Within PBEsol, the point defect Mg_{Li} (4-fold site) in monoclinic ordered K0.4Li0.6I (space group C2/m) (1 out of 9) is found to have a substitution energy of 2.33 eV.
tetragonal ordered Hf0.8Zr0.2Fe (space group P4/mmm) was studied in PBEsol, where its energy of formation equals -0.35 eV per atom.
a (11-20)-oriented hexagonal Cu1 Ge2 La2 Pd1 surface (space group P-6m2) (4.3-Å-thick slab) was studied in HSE06 (remark: doubtful: it includes the strain energy of another functional's geometry), where its surface energy equals 1.20 J/m².
A neutral K vacancy (site 1 of 2) in K2ZnBr4 (space group P21/m) (28-atom cell, from the pure elements) was studied in r2SCAN, where its defect formation energy equals 5.15 eV.
a (11-20)-oriented hexagonal Mo1 N2 Ta1 surface (space group P-6m2) (5.7-Å-thick slab) was studied in PET-OMAD-S (machine-learned potential), where its surface energy equals 2.36 J/m².
A (110)-oriented film of Al4 Ba1 Ga2 (around 9 Å in thickness, indices relative to the ordered structure's axes, outermost Ga exchanged for Si) was studied in PBEsol, where its mean distance to the nearest neighbour equals 2.665 Å, its height between the outermost atoms equals 7.228 Å and its distance from a replaced site to the nearest atom of the rest of the film equals 2.449 Å.
Within PBEsol, the point defect Sr_{Ca} in brownmillerite-type dicalcium aluminate (1 out of 8) is found to have a substitution energy of 0.48 eV.
The (101) face of powellite (calcium molybdate) (14.2-Å-thick slab) was studied in HSE06, where its theoretical band gap equals 5.22 eV. In experiments on bulk CaMoO4 (tetragonal scheelite, I41/a), the band gap is 4.5 eV (single crystal, optical absorption).
Within vdW-DF3-opt2, rhombohedral P1 S2 Ti2 (space group R-3m) is found to have a theoretical band gap of 0.00 eV.
tetragonal Hf1 P3 Y2 (space group I4/mmm) was studied in HSE03, where its theoretical band gap equals 0.00 eV.
Within r²SCAN+SOC, a neutral Pd-on-Sn antisite (site 2 of 2) in Pd12Sn3Bi (space group P4/mmm) (32-atom cell) is found to have a density of states within about 0.4 eV of the Fermi level of 0.566 states/eV per atom.
Within r²SCAN+SOC, the point defect F_{N} in cubic Ga2 N1 V3 (space group P4_132) (1 out of 4) is found to have a density of states within about 0.4 eV of the Fermi level of 0.637 states/eV per atom.
Within SevenNet-l3i5 (machine-learned potential), tetragonal Fe6 Ge1 Zn1 (space group P4/mmm) is found to have a volume of 12.2 Å³ per atom.
The point defect Pt_{Si} in fluorite-type nickel disilicide (1 out of 32) was studied in optB88-vdW (remark: doubtful), where its density of states within about 0.4 eV of the Fermi level equals 0.268 states/eV per atom.
a (001)-oriented orthorhombic In2 Sc1 Zn1 surface (space group Cmcm) (7.4-Å-thick slab) was studied in mBEEF (remark: doubtful: it includes the strain energy of another functional's geometry), where its surface energy equals 0.77 J/m².
The point defect Pd_{Zn} in ilmenite-type zinc metagermanate (1 out of 8) was studied in GW (G₀W₀@r²SCAN), where its theoretical widest gap near the Fermi level equals 2.917 eV and its theoretical gap between filled and empty levels equals 2.917 eV.
Within TASK, a (001)-oriented orthorhombic In2 P4 Sr3 surface (space group Pnnm) (4.3-Å-thick slab) is found to have an electron affinity of 1.72 eV.
monoclinic ordered SrCaMg0.5Cd0.5P2 (space group Cm) was studied in OFR2, where its hole mass (harmonic mean over directions) equals 0.425 m_e.
a (010)-oriented monoclinic ordered In0.25Al0.75As0.75Sb0.25 surface (space group Cm) (10.4-Å-thick slab) was studied in vdW-DF-cx (remark: doubtful: it includes the strain energy of another functional's geometry), where its surface energy equals 0.76 J/m².
a (010)-oriented monoclinic Al1 B1 N2 surface (space group Pc) (16.9-Å-thick slab) was studied in LDA (remark: doubtful: it includes the strain energy of another functional's geometry), where its surface energy equals 2.72 J/m².
Within HSE06, Ca2MnBiO6 (space group C2/m) (remark: not the ground state; doubtful: it includes the strain energy of another functional's geometry) is found to have an energy of formation of -1.95 eV per atom.
Within PBEsol, monoclinic Ca2 Pd3 Sb2 (space group C2/m) is found to have a bulk modulus of 82 GPa.
Within r²SCAN+SOC, a neutral Y-on-Bi antisite (site 2 of 4) in Y4Rh3Bi8 (space group P-4m2) (30-atom cell, from the pure elements) (remark: doubtful: it includes the strain energy of another functional's geometry) is found to have a defect formation energy of -0.35 eV.
monoclinic Cd1 Cu2 Se3 Si1 Te1 (space group Cm) was studied in PBEsol, where its transverse speed of sound in a polycrystal equals 2.080 km/s and its elastic Debye temperature equals 243.4 K.
Within r²SCAN+D3(BJ)-ATM, a (001)-oriented monoclinic Au1 K1 S3 surface (space group C2/c) (13.8-Å-thick slab) is found to have a surface energy of 0.20 J/m².
monoclinic Co3 Pd3 V4 (space group Pm) was studied in HISS (remark: doubtful: it includes the strain energy of another functional's geometry), where its energy of mixing from V2Co3 and V2Pd3 in the Cmcm structure equals -399.9 meV/atom.
A (110)-oriented film of Ta3 W1 (t ≈ 9 Å, outermost W atoms replaced with Mo) was studied in HSE06, where its work function equals 4.80 eV.
A neutral Li interstitial in FrOsF6 (space group R-3) (24-atom cell, from the pure elements) was studied in HSE06 (remark: doubtful: it includes the strain energy of another functional's geometry), where its defect formation energy equals -2.24 eV.
Within HSE06, a (101)-oriented tetragonal Al2 Nb1 Pt3 surface (space group P4/mmm) (13.7-Å-thick slab) (remark: doubtful: it includes the strain energy of another functional's geometry) is found to have a surface energy of 2.09 J/m².
Within r2SCAN, the point defect Cd_{Mg} (next to 3 Ag, 4 Au, 6 Mg and 1 Rh) in rhombohedral Ag1 Au2 Mg4 Rh1 (space group R-3m) (1 out of 16) is found to have a lattice constant a of 4.552 Å, a lattice constant c of 22.51 Å, a mean distance from the doped site to its 14 nearest neighbours of 3.025 Å and a change in volume per atom of 0.495 %.
Within optB88-vdW, a two-dimensional structure of monoclinic Hf2 Pt1 Se4 Te2 (space group Cm) (2L) (remark: doubtful) is found to have an electron affinity of 4.74 eV.
A neutral Ag vacancy (site 2 of 4) in AgAl (space group I4mm) (24-atom cell) was studied in r2SCAN, where its density of states within about 0.4 eV of the Fermi level equals 0.349 states/eV per atom.